Within DFT (PBE), ordered Ge2.5Sn0.5N4 in Pm (+1% isotropic strain within the (100) plane) is found to have an energy relative to the unstrained cell of 2.268 meV/atom and a mean in-plane stress, positive in tension of 2.695 GPa. Within DFT (PBE), La4PdCoO8 in C2/m is found to have a net moment of 0.17 μB per atom. Within MACE-MPA-0 (machine-learned potential), MgCd2O3 in P-3m1 (+1% isotropic strain within the (0001) plane) is found to have an energy relative to the unstrained cell of 1.646 meV/atom and a mean in-plane stress, positive in tension of 2.145 GPa. ordered Sn0.5Si0.5O2 in Pc ((001) biaxial strain, ε_∥ = +4.5%, ε_⊥ = 0) was studied in r2SCAN meta-GGA, where its mean electron mass equals 0.60 electron masses. Within RPBE, Ni2AlAs in Pmn2_1 (+1.6% isotropic strain within the (001) plane) is found to have a density of states within about 0.2 eV of the Fermi level of 0.319 states/eV per atom. Within DFT (PBE), GeSi2O6 in C2 (+1% biaxial strain in the (100) plane) is found to have a volume of 13.9 Å³ per atom. LaFeTe3 in Pm-3m was studied in DFT (PBE), where its net moment equals 0.57 μB per atom. KPb2O6I in Fm-3m was studied in r2SCAN meta-GGA (remark: doubtful), where its hole mass (harmonic mean over directions) equals 2.408 m_e. KCr3O8 in C2/m (+2% [001] uniaxial strain, lateral dimensions fixed) was studied in DFT (PBEsol), where its net moment equals 0.25 μB per atom. Within DFT (PBEsol), Pb2ZrNbO6 in Fm-3m (remark: doubtful: it includes the strain energy of another functional's geometry) is found to have an energy of formation of -2.27 eV per atom. ordered Hf0.2Ti0.8N in I4/m was studied in PET-OMat-S (machine-learned potential), where its volume equals 10.1 Å³ per atom. WAsBr in P-6m2 was studied in DFT (PBEsol), where its density of states within about 0.2 eV of the Fermi level equals 0.749 states/eV per atom. When InSe (P-6m2) is measured, the band gap is 1.31 eV (4 K, near-band-edge photoluminescence peak). epsilon-InSe was studied in PBE0, where its calculated smallest direct gap equals 1.598 eV. Within DFT (PBEsol), L12 Fe3Ga (+3% axial strain in the [001] direction) is found to have a net moment of 1.74 μB per atom. Hf3SiO8 in P2/m (under 3 GPa pressure) was studied in DFT-LDA, where its calculated smallest direct gap equals 2.807 eV. Within r2SCAN+D3(BJ), LaYAl2O6 in I-42m (+3% isotropic strain within the (100) plane) is found to have a hole mass (harmonic mean over directions) of 0.993 m_e, an energy relative to the unstrained cell of 25.31 meV/atom and a mean in-plane stress, positive in tension of 12.31 GPa.